First-principles data

* InAlO3 in R32: PBEsol a-axis lattice constant 5.192 Å, unit-cell parameter c 13.61 Å, mass density 5.952 g/cm^3, mean nearest-neighbour (NN) spacing 1.973 Å, average distance between In and its 6 nearest neighbours 2.181 Å
* Mg3ZnSn2O8 in R-3m, Sb substituting for Sn, 1 in 4: PBEsol a-axis lattice constant 6.120 Å, unit-cell parameter c 14.82 Å, average distance from the dopant site to its 4 nearest neighbors 1.989 Å, relative change in mean atomic volume 0.791 %
* AgAl in R-3m: PBEsol a-axis lattice constant 2.917 Å, unit-cell parameter c 13.20 Å, mass density 6.909 g/cm^3, mean nearest-neighbour (NN) spacing 2.770 Å, shortest interatomic distance 2.770 Å
* Be3ZnO4 in Amm2: PBE a-axis lattice constant 2.799 Å, lattice constant b 6.793 Å, unit-cell parameter c 7.273 Å
* InGaPAs in P3m1: PBEsol a-axis lattice constant 4.061 Å, unit-cell parameter c 13.47 Å
* Si3CGe2 in P3m1: PBEsol a-axis lattice constant 3.631 Å, unit-cell parameter c 9.084 Å
* BST 50/50 in R3m: PBEsol a-axis lattice constant 5.577 Å, unit-cell parameter c 13.70 Å
* GST-124, gallium-for-germanium substitution in a sheet, 1 out of 4: PBEsol a-axis lattice constant 4.216 Å, z_max − z_min of the atomic positions 10.75 Å, average distance from the dopant site to its 6 nearest neighbors 2.937 Å, per-atom area change ΔA/A_0 0.029 %
* Tl3NbSe4 in I-43m: PBEsol a-axis lattice constant 7.787 Å, mass density 7.188 g/cm^3, mean nearest-neighbour (NN) spacing 2.693 Å, average distance between Nb and its 4 nearest neighbours 2.399 Å
* GeSi7C8 in R3m, nitrogen-for-carbon substitution (site 2 of 8), 4.17% N-doped: r2SCAN a-axis lattice constant 3.094 Å, unit-cell parameter c 60.74 Å, average distance from the dopant site to its 4 nearest neighbors 1.942 Å, relative change in mean atomic volume -0.371 %
* Hf4N3 in I4/mmm: PBEsol a-axis lattice constant 4.480 Å, unit-cell parameter c 9.020 Å
* SnSTe in P3m1, gallium-for-tin substitution (site 2 of 4), 8.33% Ga-doped: r²SCAN+D3(BJ) a-axis lattice constant 3.862 Å, unit-cell parameter c 25.97 Å, average distance from the dopant site to its 6 nearest neighbors 2.852 Å, relative change in mean atomic volume 1.100 %
* MgCd5S3Se3 in P3m1: PBE a-axis lattice constant 4.270 Å, unit-cell parameter c 20.84 Å
* HfTiN2 in Pmmn, tin-for-titanium substitution, 1 out of 8: r2SCAN a-axis lattice constant 3.136 Å, lattice constant b 4.429 Å, unit-cell parameter c 6.228 Å, average distance from the dopant site to its 6 nearest neighbors 2.195 Å, relative change in mean atomic volume 1.766 %
* Be2YN2Br in P-6m2: PBE a-axis lattice constant 3.139 Å, unit-cell parameter c 8.807 Å, mass density 4.746 g/cm^3, mean nearest-neighbour (NN) spacing 2.045 Å, shortest interatomic distance 1.914 Å
* NbPt2Al3 in Pmc2_1, palladium-for-platinum substitution (9-fold site), 12.5% Pd-doped: PBE a-axis lattice constant 4.154 Å, lattice constant b 8.272 Å, unit-cell parameter c 5.481 Å, average distance from the dopant site to its 9 nearest neighbors 2.764 Å, relative change in mean atomic volume 0.038 %
* Ag2GaAlO4 in P-3m1, silicon-for-aluminum substitution, 1 out of 4: PBE a-axis lattice constant 2.954 Å, unit-cell parameter c 12.68 Å, average distance from the dopant site to its 6 nearest neighbors 1.860 Å, relative change in mean atomic volume 0.388 %
* Al2PAs in Cm, Sn substituting for As (site 3 of 3), 8.33% Sn: PBEsol a-axis lattice constant 20.59 Å, lattice constant b 3.927 Å, unit-cell parameter c 6.877 Å, average distance from the dopant site to its 4 nearest neighbors 2.602 Å, relative change in mean atomic volume 1.078 %
* HfNbN2 in Pmmn: PBEsol a-axis lattice constant 3.030 Å, lattice constant b 5.444 Å, unit-cell parameter c 5.265 Å, mass density 11.45 g/cm^3, mean nearest-neighbour (NN) spacing 2.210 Å, shortest interatomic distance 2.206 Å
* LaCo2B2 in I4/mmm: PBEsol a-axis lattice constant 3.565 Å, unit-cell parameter c 10.13 Å, mass density 7.183 g/cm^3, mean nearest-neighbour (NN) spacing 2.187 Å, shortest interatomic distance 1.977 Å [experiment: a = 3.616, c = 10.215 Å (powder, X-ray diffraction)]
* Mo4Se3Te5 in Pm: PBE+D3(BJ) a-axis lattice constant 6.107 Å, lattice constant b 3.379 Å, unit-cell parameter c 13.04 Å, conventional unit cell angle β 90.66 °
* 2H-tungsten(IV) selenide: rVV10 a-axis lattice constant 3.352 Å, unit-cell parameter c 13.19 Å [experiment: a = 3.286 Å (2H)]
* HfSn2S5Se in P3m1, antimony-for-sulfur substitution (site 1 of 5), 20% Sb-doped: PBE+D3(BJ) a-axis lattice constant 3.648 Å, unit-cell parameter c 18.30 Å, average distance from the dopant site to its 3 nearest neighbors 3.032 Å, relative change in mean atomic volume 3.233 %
* IrNi3GeSi3 in Pm: PBEsol a-axis lattice constant 5.237 Å, lattice constant b 3.378 Å, unit-cell parameter c 5.785 Å